Simulation summary

At the PBE level, rocksalt boron monophosphide shows an electronic density of states near the Fermi level (within about 0.4 eV) of 0.343 states/eV per atom.

At the r²SCAN+D4 level, a two-dimensional crystal of CdCl₂ (cadmium(II) chloride) (space group R-3m) (5 layers) shows an electron affinity χ of 4.15 eV.

At the optB86b-vdW level, a neutral W-on-Te antisite (site 5 of 7) in WMo3SeTe7 (space group P3m1) (36-atom cell, from the pure elements) (remark: doubtful: it includes the strain energy of another functional's geometry) shows an E_form of 4.62 eV.

According to PBEsol, the (11-20) face of Ba₂PCl (space group R-3m) (9.1 Å film) has an ionization potential of 2.99 eV.

According to LAK, a Ge_Si center in willemite-II trisilicon tetranitride (1 in 12) has a computed maximum gap around the Fermi energy of 4.814 eV and a computed occupied-unoccupied gap of 4.814 eV. In experiments on undoped Si3N4 (Fd-3m), the band gap is 5.05 eV.

According to PBE, Bi3AsAl4O12 (space group R3m) has a m_h* (harmonic average over directions) of 1.512 mₑ and an enthalpy of mixing ΔH_mix from the R3m end members BiAlO₃ and AsAlO₃ of 8.812 meV/atom.

According to PBE, Ag2P2Te5S (space group C2) (remark: doubtful: the cell and its end members may not have kept one structure) has an enthalpy of mixing ΔH_mix from the C2/m end members AgPS₃ and AgPTe₃ of -2.373 meV/atom.

According to BKS (force field), α-quartz silicon dioxide has a volume per atom of 12.7 A^3/atom. As measured, it has a volume of 12.56 Å³/atom (298 K, diffraction).

At the LDA level, a Ge_Al center (site 1 of 2) in In₄Al₂As₅Sb (space group P1) (1 in 4) shows a computed occupied-unoccupied gap of 0.000 eV.

At the revPBE level, TiBiFe₂O₆ (space group R3) (remark: not the ground state) shows a total magnetic moment per atom of 0.90 μB/atom.

At the MS2 level, a neutral Si vacancy in Na2SiO3 (space group Cm) (36-atom cell) shows a total spin magnetic moment of the cell of 2 μ_B and a largest atomic spin magnetic moment of 0.841 μ_B.

According to PBEsol, B1 zinc(II) oxide has an a-axis length of 4.265 Å, a ρ_calc of 6.966 g/cm^3, a nearest-neighbor distance averaged over all atoms of 2.133 Å and a minimum distance between any two atoms of 2.133 Å. In experiments on ZnO (Fm-3m), a = 4.28 Å (NaCl type) and the density is 6.91 g/cm³ (rock salt).

According to PBEsol, a two-dimensional crystal of ZrPtSe₂Te₂ (space group Pm) (1 layer) has a computed E_gap of 0.18 eV.

At the LDA level, a Te_Se center in ordered InSe₀.₅S₀.₅ (space group P-6m2) (1 in 8) shows a computed occupied-unoccupied gap of 0.151 eV.

At the WC level, the (100) face of ZrPtSi₂ (space group Pmn2₁) (8.1 Å film) (remark: doubtful: it includes the strain energy of another functional's geometry) shows a γ_surf of 1.43 J m⁻².

At the SevenNet-l3i5+D3(BJ) (machine-learned potential) level, MgCdZnO₃ (space group Cm) shows a Hill shear modulus of 29.85 GPa, a Hill-averaged Young's modulus of 82.47 GPa and a Voigt-Reuss-Hill Poisson ratio ν_VRH of 0.381.

According to PBE, N substituting for O (4-fold site) in Sr2RuSnO6 (space group I4/m) (8.33% N) (remark: not the ground state) has an a-axis length of 5.673 Å, a lattice parameter c of 8.232 Å, a mean distance between the dopant and its 2 nearest neighbours of 1.980 Å and a relative variation of the volume per atom of 0.365 %.

At the PBE+D3 level, a two-dimensional crystal of ordered GeAs₀.₅P₀.₅ (space group Cm) (1 layer) (remark: doubtful) shows an electron affinity χ of 3.66 eV.

According to r²SCAN, rutile titania (remark: doubtful: it includes the strain energy of another functional's geometry) has a formation energy of -3.33 eV/atom. Experiment gives it a formation enthalpy of -3.2682 eV/atom (rutile, 298 K).

At the PET-OMat-S (machine-learned potential) level, CuPt-ordered In₀.₅Ga₀.₅Sb shows a volume per atom of 33.3 A^3/atom.

According to PBE, a B_C center (site 1 of 2) in 4H-carborundum (1 in 16) has a computed maximum gap around the Fermi energy of 1.536 eV and a computed occupied-unoccupied gap of 0.000 eV. As measured, SiC (4H, P63mc) has a band gap of 3.28 eV (p-type).

At the LDA level, the (010) face of ordered AlP₀.₄As₀.₄Sb₀.₂ (space group Imm2) (4.0 Å film) shows an electron affinity χ of 3.79 eV.

According to SevenNet-l3i5 (machine-learned potential), IrCo₂Ag (space group Pmmm) has a bulk modulus B of 164 GPa.

According to PBE+D3(BJ), the (100) face of Sn₃Si₂CGe₄ (space group Imm2) (8.0 Å film) (remark: doubtful: it includes the strain energy of another functional's geometry) has a γ_surf of 0.97 J m⁻².

At the HSE06@PBE level, tetragonal SrC2 (space group I4/mmm) shows a computed E_gap of 2.91 eV.

At the PBEsol level, the (010) face of LaAu (space group Cmcm) (5.7 Å film) shows a work function of 2.66 eV.

According to rev-vdW-DF2, a two-dimensional crystal of TaMoAs₂I₂ (space group Cm) (1 layer) (remark: doubtful) has a work function of 3.10 eV.

At the PBE+D3(BJ) level, Sb substituting for Te in Ga4TeSeS2 (space group P3m1) (1 in 4) shows a ΔE_sub of 0.88 eV.

According to HSE06@PBE, a two-dimensional crystal of Hg₆Si₂O₇ has an ionization potential of 6.70 eV.

At the PBE level, an Ag_Cu center in CdCuF₄ (space group I4/mcm) (1 in 4) shows a total spin magnetic moment of the cell of 2 μ_B and a largest atomic spin magnetic moment of 0.710 μ_B.

At the LDA level, a V_N⁰ center (next to 2 Si) in ZrSi₅N₈ (space group I-4) (28-atom cell) (remark: doubtful: the moment doesn't fit the electron count, so bands are partly filled on this k-mesh) shows a computed maximum gap around the Fermi energy of 1.194 eV and a computed occupied-unoccupied gap of 0.000 eV.

At the HSE06 level, a two-dimensional crystal of ZnCoBr₄ shows an electron affinity χ of 4.42 eV.